Simulation summary

At the PBE level, Na₂Be₅P₄ in P4̄m2, No. 115 shows a V/N of 15 Å^3/atom.
At the r2SCAN+rVV10 level, Cs₂PbCl₆ in Fm3̄m, No. 225 shows a V/N of 31 Å^3/atom. Experiment gives it a volume of 31.38 Å³/atom (diffraction).
According to r2SCAN+D3, NaSb₃F₁₀ in Cm, No. 8 has a V/N of 16 Å^3/atom. When NaSb3F10 (P63) is measured, the volume is 16.14 Å³/atom (diffraction).
At the PBE level, ZrIrSb in F-43m shows a V/N of 21 Å^3/atom.
According to r²SCAN, hexagonal MnInO₃ in P6₃cm, No. 185 has a V/N of 11 Å^3/atom.
At the PBE level, GdRhF₆ in R3̄, No. 148 shows a V/N of 17 Å^3/atom.
According to r²SCAN, Cs₂KLaF₆ in Fm3̄m, No. 225 has a V/N of 23 Å^3/atom.
At the r²SCAN level, La2Co7O2S8 in P-4m2 shows a V/N of 18 Å^3/atom.
According to r2SCAN+rVV10, NaBiTi₂O₆ in P4mm, No. 99 has a V/N of 12 Å^3/atom.
According to r²SCAN, PbBeO3 in C2/m has a V/N of 11 Å^3/atom.
At the r2SCAN+rVV10 level, Rb₂Pb₂Se₃ in I2₁3, No. 199 shows a V/N of 38 Å^3/atom.
According to r²SCAN, LiTlHgSe₂ in I4̄m2, No. 119 has a V/N of 26 Å^3/atom.
At the r²SCAN level, Ti₃Sb₂Te in P6₃/mmc, No. 194 shows a V/N of 22 Å^3/atom.
According to r²SCAN, NiCu₄Al₈ in R3̄m, No. 166 has a V/N of 15 Å^3/atom.
At the r2SCAN+rVV10 level, Na2Tl4SCl4 in P4/mnc shows a V/N of 27 Å^3/atom.
According to r2SCAN+rVV10, AlRuO₄ in C2/m, No. 12 has a V/N of 10 Å^3/atom.
At the r²SCAN level, Tl(PF₆)Ar₂ in P3̄m1, No. 164 shows a V/N of 21 Å^3/atom.
At the r2SCAN+U level, NiFeBr2Cl2 in Imma shows a V/N of 23 Å^3/atom.
At the r2SCAN+rVV10 level, Cu₃Ni₂S₁₂ in P2/m, No. 10 shows a V/N of 16 Å^3/atom.
At the r2SCAN+U level, GdVO₃ in Pnma, No. 62 shows a V/N of 11 Å^3/atom.
According to r²SCAN, Co₃P in Pnma, No. 62 has a V/N of 11 Å^3/atom.
According to r²SCAN, MnU₂O₂Se₃ in I4/mmm, No. 139 has a V/N of 19 Å^3/atom.
According to r2SCAN+rVV10, Lu₂I₃Cl₃ in R3, No. 146 has a V/N of 46 Å^3/atom.
At the r²SCAN level, BiReO₄(TeO₃) in P2₁, No. 4 shows a V/N of 17 Å^3/atom.
At the r²SCAN level, KIn₄ in I4/mmm, No. 139 shows a V/N of 30 Å^3/atom.
According to r²SCAN, Ca₂Ag₃Bi₃S₈ in R3̄m, No. 166 has a V/N of 23 Å^3/atom.
At the r2SCAN+U+rVV10 level, Sr₂Co₂O₅ in Pmc2₁, No. 26 shows a V/N of 13 Å^3/atom. When Sr2Co2O5 (Ima2) is measured, the volume is 13.36 Å³/atom (diffraction).
According to r²SCAN, MnRhTe in F-43m has a V/N of 19 Å^3/atom.
At the r²SCAN level, Zr₂V₃Fe in P6₃/mmc, No. 194 shows a V/N of 16 Å^3/atom.
At the PBE level, MnTa₂O₆ in R3, No. 146 shows a V/N of 13 Å^3/atom. Experiment gives MnTa2O6 (Pbcn) a volume of 11.71 Å³/atom (diffraction).
According to PBE, RbLaS₂ in R3̄m, No. 166 has a V/N of 31 Å^3/atom. As measured, it has a volume of 30.54 Å³/atom (293 K, diffraction).
At the r2SCAN+rVV10 level, LaBi₂Te₂F₂ in R3̄m, No. 166 shows a V/N of 27 Å^3/atom.